compound & space group & case & method & remark & result & observed \\
\hline
hexagonal cadmium(II) telluride & P63mc, no. 186 & - & DFT (PBE) & - & computed smallest valence-to-conduction band gap at the same k-point 0.558 eV & CdTe (P63mc): band gap = 1.47 eV (film, UV-Vis absorption) \\
rhombohedral Al4C3 & R-3m & +3.6% biaxial strain in the (11-20) plane, other dimensions held & SevenNet-l3i5 (machine-learned potential) & - & softest optical mode frequency at q = 0 (negative if unstable) 170.2 cm-1 & - \\
Sn2As2O7 & P21/c & - & HSE06@PBE & - & computed smallest valence-to-conduction band gap at the same k-point 3.261 eV & - \\
ZrCoBi & F-43m & - & B3LYP & - & computed smallest valence-to-conduction band gap at the same k-point 2.864 eV & - \\
tetragonal ordered GaP0.25As0.75 & I-42m, no. 121 & - & TASK & - & CBM effective mass 0.08 m₀ & GaP0.25As0.75 (alloy, F-43m): electron mass = 0.15 m_e (5.7e+18 carriers per cm³, 300 K, n-type, reflectivity and Faraday rotation) \\
h-tungstic oxide & P6/mmm, no. 191 & - & DFT (PBE) & - & formation energy from the elements -2.14 eV/atom & WO3 (P21/c): formation enthalpy = -200.84 kcal/mol (298 K) \\
tetragonal aluminium tantalate (AlTaO4) & I-4m2, no. 119 & -1% isotropic strain within the (001) plane & DFT (PBE) & - & softest optical mode frequency at q = 0 (negative if unstable) 177.6 cm-1; ⟨ε∞⟩ 4.413; static refractive index n(0) averaged over directions 2.101; birefringence Δn (ne − no) 0.014 & - \\
cubic TiNbCo4 & F-43m, no. 216 & +0.75% isotropic strain within the (001) plane & DFT-LDA & - & near-Fermi-level density of states (DOS, window half-width ≈ 0.2 eV) 1.619 states/eV per atom; maximum spin magnetic moment on a single atom 0.001 Bohr magnetons & - \\
cubic cobalt(II) chromite (CoCr2O4) & Fd-3m, no. 227 & - & MACE-MPA-0 (machine-learned potential) & - & atomic volume 10.7 Å³ per atom & volume = 10.34 Å³/atom (diffraction) \\
orthorhombic TiTaCo2 & Pmm2, no. 25 & - & DFT (PBE) & - & near-Fermi-level density of states (DOS, window half-width ≈ 0.2 eV) 0.990 states/eV per atom; average vF 2.605 10⁵ m/s & - \\
tetragonal Sr2AsF & P4/mmm, no. 123 & - & DFT (PBEsol) & doubtful & GH 31.33 GPa; aggregate Young's modulus Y (VRH) 77.06 GPa; elastic constant C11 107.0 GPa; elastic constant C12 42.54 GPa; elastic constant C13 9.74 GPa; elastic constant C33 96.15 GPa & - \\
Ga2NP & P3m1 & - & rev-vdW-DF2 & - & formation energy from the elements -0.24 eV/atom & - \\